Simulation summary

crystal	space group	system	method	remark	result	experiment
ordered GeSe1.5S0.5	-	two-dimensional crystal	LDA	-	calculated electronic band gap 0.00 eV	-
Ba2LaTaO6	R-3	-	PBE	-	directional harmonic mean hole mass ⟨1/mh*⟩⁻¹ 2.646 m₀	-
hexagonal lanthana	-	under uniaxial strain of +2% in the [0001] direction	LDA	doubtful	directional harmonic mean hole mass ⟨1/mh*⟩⁻¹ 1.791 m₀	-
WSSe	P-6m2	under biaxial strain of -2.4% in the (0001) plane	GFN1-xTB (tight binding)	without LO-TO splitting	highest-frequency Γ mode without LO–TO splitting 459 1/cm	WSSe (Janus 2H-type monolayer, P3m1): highest zone-centre phonon 423 cm⁻¹ (monolayer, 10 K, Raman)
Ru2PtNiSi4	Pm	-	PET-OMat-S (machine-learned potential)	-	bulk modulus 186 GPa	-
CuAlAsCl	R3m	under biaxial strain of +2.4% in the (0001) plane, other dimensions fixed	vdW-DF-cx	-	directional harmonic mean hole mass ⟨1/mh*⟩⁻¹ 0.390 m₀; elastic strain energy 10.12 meV atom⁻¹; mean biaxial stress (tension positive) 2.901 GPa	-
ordered Al0.75In0.25P	P-43m	under biaxial strain of +1% in the (001) plane	GFN1-xTB (tight binding)	-	elastic strain energy 1.228 meV atom⁻¹; mean biaxial stress (tension positive) 0.866 GPa	-
SrZn2Ga2	P4/nmm	-	SevenNet-l3i5 (machine-learned potential)	-	bulk modulus 50 GPa	-
GeTeO4	Cmmm	at a pressure of 20 GPa	PBE+SOC	-	calculated minimum direct band gap 1.629 eV	-
ordered Cd0.8Mg0.2Se	I-4m2	-	PET-MAD-S 1.6 (machine-learned potential)	-	lowest optical phonon frequency at Γ (imaginary shown as negative) 35.73 1/cm	-
In2PAs	P-4m2	+4.5% shear strain between [001] and [100]	r2SCAN	-	elastic strain energy 7.191 meV atom⁻¹; tangential stress 1.892 GPa	-
h-boron nitride	-	P63/mmc before relaxation	PBE0@PBE	-	calculated electronic band gap 5.49 eV	band gap 5.8 eV (hexagonal (h-BN), reflection)
YTaO4	Cmmm	-	WC	-	calculated electronic band gap 2.66 eV	YTaO4 (phase not stated): optical gap 5.1 eV (undoped, absorption and luminescence spectra)
Al2TaNbO8	Cm	-	PBEsol	-	directional harmonic mean hole mass ⟨1/mh*⟩⁻¹ 2.875 m₀	-
PdFe	Pm-3m	-	LDA	not the ground state	near-Fermi-level density of states (DOS, window half-width ≈ 0.2 eV) 1.510 states/eV per atom; Fermi-surface average of vF 2.747 10⁵ m/s; degree of spin polarisation around EF -85.01 %; largest local spin magnetic moment μ_spin 2.937 μB	PdFe (CuAuI type, P4/mmm): ordered moment 2.85 μB (for Fe)
Ti8N5	P-4m2	-	r2SCAN	-	unit-cell edge length a 4.187 Å; lattice constant c 8.595 Å; ρ 4.991 g cm⁻³; average nearest-neighbour interatomic distance 2.054 Å	-
ordered Sn0.1Si0.4Ge0.5	Cm	under biaxial strain of +1.2% in the (010) plane	GFN1-xTB (tight binding)	-	cell volume per atom 24.3 Å³ per atom	-
Cs2IBr	P4/mmm	-	PBE	without LO-TO splitting	highest-frequency Γ mode without LO–TO splitting 72 1/cm	-
CdSnS2	R3m	under uniaxial strain of -0.75% in the [1-100] direction	PBE+D3(BJ)	-	calculated minimum direct band gap 0.677 eV	-
In2PSb	R3m	-	PBE+D3(BJ)	doubtful	near-Fermi-level density of states (DOS, window half-width ≈ 0.2 eV) 0.046 states/eV per atom	-
YCd2Ge2	P-3m1	-	PBE	-	near-Fermi-level density of states (DOS, window half-width ≈ 0.2 eV) 0.360 states/eV per atom; free-carrier plasma energy averaged over all directions 4.862 eV; Drude plasma frequency for light polarized in the basal plane 4.647 eV; ħω_p,c 5.265 eV; ⟨ρλ⟩ (orientational average) 16.93 10⁻¹⁶ Ω m²; resistivity–mean free path product in the basal plane 17.83 10⁻¹⁶ Ω m²	-
ErCoAgB2	I-4m2	-	PBEsol+SOC	-	near-Fermi-level density of states (DOS, window half-width ≈ 0.2 eV) 1.604 states/eV per atom; largest local spin magnetic moment μ_spin 2.480 μB	-
FeMnCuNi	Pmmm	-	PBE	not the ground state	ρ 8.127 g cm⁻³; average nearest-neighbour interatomic distance 2.541 Å; unit-cell edge length a 3.569 Å; lattice parameter b 3.619 Å; lattice constant c 3.686 Å; mean distance between the copper site and the 12 closest atoms 2.563 Å	-
CsCl-type thallium(I) bromide	Pm-3m	-	LDA	-	cell volume per atom 28.0 Å³ per atom	volume 31.52 Å³/atom (diffraction)
K2Te	Fm-3m	-1% biaxial strain in the (110) plane	PBE0@PBE	-	calculated electronic band gap 3.56 eV	-
VO (vanadium monoxide)	I4/mmm	at a pressure of 2 GPa	rSCAN	-	largest local spin magnetic moment μ_spin 2.493 μB	-
PAs	R3m	-	LDA	doubtful: it relaxed to a cell whose proportions differ from the given one's by over 8%	near-Fermi-level density of states (DOS, window half-width ≈ 0.2 eV) 0.085 states/eV per atom	-
NbAlAs2	P3m1	at a pressure of 12 GPa	PBE	-	cell volume per atom 18.2 Å³ per atom	-
CrMnBi2	Pnnm	-	PBEsol	-	ρ 10.13 g cm⁻³; average nearest-neighbour interatomic distance 2.795 Å; unit-cell edge length a 5.725 Å; lattice parameter b 7.205 Å; lattice constant c 4.172 Å; mean distance between the bismuth site and the 6 closest atoms 2.799 Å	-
Au8O3S	P-42m	-	PBEsol	without LO-TO splitting	highest-frequency Γ mode without LO–TO splitting 602 1/cm	-
FeCoCuPb	F-43m	-	PBE	-	magnetization M 1.00 μB per atom	-
S (sulfur)	P3121	-	PET-MAD-S 1.6 (machine-learned potential)	-	bulk modulus 10 GPa	S (orthorhombic, Fddd): bulk modulus 7.7 GPa